DFT results

formula & symmetry & case & functional & remark & magnetic moment [μB/atom] & observed \\
\hline
Sn7CuO8 & Cm, monoclinic & - & rev-vdW-DF2 & - & 0.06 & - \\
Li2MnSnS4 & I-42m & - & GGA-PBEsol & - & 0.62 & - \\
In2MnO5 & Cmc21 & - & PBE+U & - & 0.38 & - \\
LaYCr2O6 & R3, rhombohedral & -1% uniaxial strain along [0001] & GGA-PBE & - & 0.00 & - \\
CoNiCuAl & I-4m2 & - & r²SCAN & - & 0.45 & - \\
BaCdFe4O8 & Imm2, orthorhombic & - & r²SCAN & - & 0.00 & - \\
YCrGe3 & P6_3/mmc, hexagonal & spins ferromagnetic & GGA-PBEsol & - & 0.26 & - \\
SrBi2Ni2O7 & C2, monoclinic & - & PBE+U & - & 0.00 & - \\
Co4Al3Fe & P4/mmm & +3% biaxial strain in the (100) plane, other dimensions held & GGA-PBE & - & 0.67 & - \\
Co3Ni3Cd2C2 & P4mm, tetragonal & - & GGA-PBE & - & 0.10 & - \\
Mn2Pb3O8 & C2, monoclinic & - & r²SCAN & - & 0.31 & - \\
CoCu2 & P-3m1, trigonal & at 4 GPa & optB88-vdW & - & 0.46 & - \\
Sr2RuTiO6 & P4/mmm, tetragonal & +1.6% biaxial strain in the (001) plane & LDA & doubtful & 0.00 & - \\
FeIr & R-3m & -3% biaxial strain in the (0001) plane & GGA-PBE & - & 0.00 & - \\
FePdCo2 & I4/mmm, tetragonal & +1.2% biaxial strain in the (001) plane & WC & - & 1.63 & - \\
Sr3TiRuO7 & I4mm, tetragonal & -4.5% biaxial strain in the (110) plane & r2SCAN+rVV10 & - & 0.17 & - \\
Mn3AlC & Pm-3m & -2.4% uniaxial strain along [110] & revPBE & - & 0.78 & unstrained Mn3AlC (cubic perovskite, Pm-3m): saturation moment per atom 0.75 μB \\
CrMn2Te3 & C2/m, monoclinic & - & WC & - & 0.69 & - \\
Eu3Ga & Fm-3m & - & GGA-PBEsol & - & 5.49 & - \\
VO2 & P42/mnm & on the lattice of TaO2 & GGA-PBE & - & 0.33 & - \\
L12 Fe3Ni & - & on the lattice of Fe3Ga & GGA-PBEsol & - & 2.09 & - \\
NiFe & C2/m, monoclinic & +3% uniaxial strain along [010] & GGA-PBE & - & 1.63 & unstrained NiFe (alloy, Fm-3m): saturation moment per atom 1.64 μB (magnetic induction) \\
iron(II) orthosilicate & I-42m, tetragonal & - & GGA-PBE & not the ground state & 1.14 & - \\
iron thiophosphate & - & 2D sheet & HSEsol & - & 0.80 & - \\